DFT results

According to DFT (PBE), MgTe [F-43m, no. 216] has an orientationally averaged effective hole mass (harmonic average) of 0.420 m_0.
According to DFT-LDA, AgK5S3 [P-62m, no. 189] (cell parameters taken from K5AgSe3) (remark: doubtful) has an orientationally averaged effective hole mass (harmonic average) of 7.090 m_0.
According to DFT (PBE), Cl6CsNaPb2 [P4/mmm, no. 123] has an orientationally averaged effective hole mass (harmonic average) of 0.188 m_0.
At the DFT (PBEsol) level, O8Si3Ti [P-4m2, no. 115] (cell parameters taken from GeSi3O8) shows an orientationally averaged effective hole mass (harmonic average) of 1.552 m_0.
At the DFT (r2SCAN) level, beta-CrPO4 [Cmcm] (+3% biaxial strain in the (001) plane, other dimensions held) (remark: not the ground state) shows an orientationally averaged effective hole mass (harmonic average) of 2.261 m_0, a highest spin magnetic moment among all atomic sites of 2.875 Bohr magnetons, a strain energy per atom of 20.06 meV per atom and a mean in-plane stress (negative in compression) of 10.45 GPa. Measurements on CrPO4 (Cmcm) find an ordered moment of 2.55 μB (for Cr, give or take 0.1, at 5 K, by neutron diffraction, on a powder).
At the DFT (r2SCAN) level, N11Si6Y3 [P4bm, no. 100] shows an orientationally averaged effective hole mass (harmonic average) of 1.574 m_0.
According to DFT (PBE), AlBiLaO6Sc [R3, no. 146] (remark: doubtful) has an orientationally averaged effective hole mass (harmonic average) of 3.520 m_0.
According to DFT (PBEsol), InN6Sc4Y [Cm, no. 8] has an orientationally averaged effective hole mass (harmonic average) of 0.404 m_0.
At the DFT (PBEsol) level, LaO12Sb5 [R-3m, no. 166] (under biaxial strain of +1.5% in the (0001) plane) (remark: doubtful) shows an orientationally averaged effective hole mass (harmonic average) of 1.984 m_0.
According to AM05, rock-salt NaBr [Fm-3m] (-3.6% biaxial strain in the (001) plane, other dimensions held) has an orientationally averaged effective hole mass (harmonic average) of 0.951 m_0, a strain energy per atom of 14.25 meV per atom and a mean in-plane stress (negative in compression) of -2.233 GPa.
According to GLLB-SC, a sheet of GaBCO has an orientationally averaged effective hole mass (harmonic average) of 0.395 m_0.
At the DFT (PBE) level, La3N3O4Ti2 [I-4m2, no. 119] (-2% [110] uniaxial strain) shows an orientationally averaged effective hole mass (harmonic average) of 0.635 m_0, a strain energy per atom of 4.114 meV per atom and a σ_uniaxial (tensile > 0) of -4.800 GPa.
According to DFT-LDA, MoSe3TeW [P1, no. 1] (+2% [001] uniaxial strain) has an orientationally averaged effective hole mass (harmonic average) of 1.016 m_0.
At the vdW-DF-cx level, O6Sn5 [P21/c, no. 14] (uniaxial [001] strain of +3.6%, laterally clamped) (remark: doubtful) shows an orientationally averaged effective hole mass (harmonic average) of 0.798 m_0.
At the vdW-DF-cx level, AlInO3 [R-3c, no. 167] shows an orientationally averaged effective hole mass (harmonic average) of 1.781 m_0.
According to PBE+D3(BJ), ordered W0.25Mo0.75S2 [Pmm2, no. 25] (under biaxial strain of -1% in the (010) plane) has an orientationally averaged effective hole mass (harmonic average) of 0.733 m_0, a strain energy per atom of 3.184 meV per atom and a mean in-plane stress (negative in compression) of -2.882 GPa.
At the DFT (PBE) level, O2Ti(B) [C2/m, no. 12] (uniaxial [010] strain of +2%, laterally clamped) (remark: doubtful) shows an orientationally averaged effective hole mass (harmonic average) of 3.709 m_0. Experimentally, unstrained TiO2 (anatase, I41/amd) has a hole mass of 0.8 m_e.
At the DFT (r2SCAN) level, Al5P3As2 [Imm2] shows an orientationally averaged effective hole mass (harmonic average) of 0.421 m_0.
At the DFT (r2SCAN) level, Zr2TiGeO8 [Cm] (-1.2% biaxial strain in the (010) plane) (remark: doubtful) shows an orientationally averaged effective hole mass (harmonic average) of 3.125 m_0.
According to DFT (PBE), cubic perovskite O3SrZr (at 7.5 GPa) (remark: doubtful) has an orientationally averaged effective hole mass (harmonic average) of 1.252 m_0.
At the DFT (PBEsol) level, a sheet of Zr2S3Se (on the lattice of Sn2S3Se) shows an orientationally averaged effective hole mass (harmonic average) of 0.214 m_0.
According to mBJ, AsB3N2 [Cm, no. 8] has an orientationally averaged effective hole mass (harmonic average) of 0.447 m_0.
At the r2SCAN+rVV10 level, CSi [P-6m2, no. 187] (-2% [1-100] uniaxial strain) (remark: doubtful) shows an orientationally averaged effective hole mass (harmonic average) of 0.767 m_0. As measured, unstrained CSi (α, hexagonal, P63mc) has a hole mass of 1 m_e.
According to PBE+D3, a two-dimensional structure of SSeSn has an orientationally averaged effective hole mass (harmonic average) of 0.372 m_0.
According to GLLB-SC, MgSSeZn [P3m1, no. 156] (under biaxial strain of -1.2% in the (0001) plane) has an orientationally averaged effective hole mass (harmonic average) of 0.402 m_0.
According to DFT (PBEsol), ordered Ge0.5Si2.5N4 [Pm, no. 6] ([010]–[001] shear strain: +4.5%) has an orientationally averaged effective hole mass (harmonic average) of 1.056 m_0, a strain energy per atom of 6.065 meV per atom and a shear component of the stress tensor of 3.997 GPa.
According to DFT-LDA, Al4As2PSb [R3m, no. 160] has an orientationally averaged effective hole mass (harmonic average) of 0.276 m_0.
According to DFT (PBE), BaO6SrZr2 [Amm2, no. 38] ([010]–[001] shear strain: +3%) (remark: doubtful) has an orientationally averaged effective hole mass (harmonic average) of 1.505 m_0.
According to DFT (PBEsol), CsCuZrN2 [P-4m2] has an orientationally averaged effective hole mass (harmonic average) of 1.408 m_0.
At the DFT (PBE) level, CdCl6In2Mn [R3, no. 146] shows an orientationally averaged effective hole mass (harmonic average) of 1.364 m_0 and a highest spin magnetic moment among all atomic sites of 4.296 Bohr magnetons.
According to DFT (r2SCAN), LuO7Si2Y [C2, no. 5] has an orientationally averaged effective hole mass (harmonic average) of 2.598 m_0.
At the DFT (PBE) level, BaCl6Cs2Pb [P4/mmm, no. 123] shows an orientationally averaged effective hole mass (harmonic average) of 0.399 m_0.